First-principles data

## rhombohedral SrTlB$_2$O$_6$ (space group R$\bar{3}$, no. 148)
DFT-r2SCAN results
remark: without LO-TO splitting
top optical phonon: 1242 cm-1

## orthorhombic SrCa$_2$SSe$_2$ (space group Immm, no. 71), (001) plane strained biaxially by -3.6%, remaining dimensions unchanged
DFT-PBEsol results
remark: without LO-TO splitting
top optical phonon: 273 cm-1

## HfV3P2 (space group I4mm), +1.5% biaxial strain in the (110) plane
DFT-HSE06 results
remark: without LO-TO splitting
top optical phonon: 425 cm-1

## monoclinic mercury vanadium oxide Hg$_2$V$_2$O$_7$ (space group C2/m, no. 12)
PET-OMAD-S (machine-learned potential) results
remark: without LO-TO splitting
top optical phonon: 888 cm-1

## hexagonal Ag-Cu-Pt compound AgCu$_2$Pt (space group P$\bar{6}$m2, no. 187)
PET-OMAD-S (machine-learned potential) results
remark: without LO-TO splitting
top optical phonon: 225 cm-1

## tetragonal lithium telluride Li$_2$Te (space group P4/nmm, no. 129)
DFT-PBEsol results
remark: without LO-TO splitting
top optical phonon: 407 cm-1

## trigonal lanthanum hafnium niobium oxide LaHfNbO$_6$ (space group P$\bar{3}$1c, no. 163), (0001) in-plane biaxial strain of -0.5%
r2SCAN+D3(BJ)-ATM results
remark: without LO-TO splitting
top optical phonon: 727 cm-1

## Co4Ga3Ge (space group P4/mmm), +1% uniaxial strain along [110], other dimensions held
PET-OMat-S (machine-learned potential) results
remark: without LO-TO splitting
top optical phonon: 230 cm-1

## antifluorite Mg$_2$Si, uniaxial strain ∥ [001]: -1.2%
DFT-r2SCAN results
remark: without LO-TO splitting
top optical phonon: 289 cm-1
observed: unstrained Mg2Si (Fm-3m): highest zone-centre phonon = 266.9 cm⁻¹ (300 K, infrared-active TO mode)

## hexagonal lanthanum indium oxide LaInO$_3$ (space group P6$_3$/mmc, no. 194), uniaxial strain ∥ [11$\bar{2}$0]: -3%
DFT-r2SCAN results
remark: without LO-TO splitting
top optical phonon: 631 cm-1

## LaYAuZn (space group F-43m)
DFT-r2SCAN results
remark: without LO-TO splitting
top optical phonon: 129 cm-1

## rhombohedral cadmium gallium bismuth telluride CdGa$_4$Bi$_4$Te (space group R3m, no. 160)
DFT-PBEsol results
remark: without LO-TO splitting
top optical phonon: 191 cm-1

## orthorhombic magnesium zirconium oxide Mg$_2$ZrO$_4$ (space group Imma, no. 74)
DFT-PBEsol results
remark: without LO-TO splitting
top optical phonon: 659 cm-1

## L12 Pt$_3$In (space group Pm$\bar{3}$m, no. 221), (111) plane strained biaxially by +1.6%, remaining dimensions unchanged
HISS results
remark: without LO-TO splitting
top optical phonon: 177 cm-1

## RbK₅P₂ (space group P3m1, no. 156), ε_biax = +1.5% in the (0001) plane
DFT (LDA) results
remark: without LO-TO splitting
top optical phonon: 180 cm-1

## tetragonal Pt-Ni-Al compound PtNi$_2$Al (space group I$\bar{4}$m2, no. 119)
DFT-r2SCAN results
remark: without LO-TO splitting
top optical phonon: 316 cm-1

## hexagonal diamond Si (space group P6$_3$/mmc, no. 194), uniaxial strain ∥ [0001]: +1%
DFT-PBEsol results
remark: without LO-TO splitting
top optical phonon: 502 cm-1
observed: unstrained Si (4-layer polytype, P63/mmc): highest zone-centre phonon = 516 cm⁻¹ (powder, Raman at room temperature)

## orthorhombic silver aluminum oxide AgAlO$_2$ (space group Pna2$_1$, no. 33)
DFT-r2SCAN results
remark: without LO-TO splitting
top optical phonon: 871 cm-1
observed: AgAlO2 (3-layer polytype, R-3m): highest zone-centre phonon = 711 cm⁻¹ (powder, Raman)

## cubic Sc-Mo-V compound ScMoV$_4$ (space group F$\bar{4}$3m, no. 216), at the lattice parameters of ScMoCr$_4$
DFT-r2SCAN results
remark: without LO-TO splitting
top optical phonon: 384 cm-1

## beta-TeO$_3$, (11$\bar{2}$0) in-plane biaxial strain of -4.5%
PBEsol+D3(BJ) results
remark: without LO-TO splitting
top optical phonon: 858 cm-1

## tetragonal tungsten vanadium silicide W$_2$VSi$_2$ (space group P4/mbm, no. 127)
SevenNet-0 (machine-learned potential) results
remark: without LO-TO splitting
top optical phonon: 442 cm-1

## rhombohedral titanium platinum lead silicide Ti$_2$Pt$_2$PbSi (space group R3m, no. 160)
DFT-PBEsol results
remark: without LO-TO splitting
top optical phonon: 324 cm-1

## tetragonal Mg$_3$BN$_3$ (space group P4/mmm, no. 123), at a pressure of 12 GPa
DFT-PBEsol results
remark: without LO-TO splitting
top optical phonon: 1805 cm-1

## NaAuS2 (space group C2/m)
DFT-PBEsol results
remark: without LO-TO splitting
top optical phonon: 329 cm-1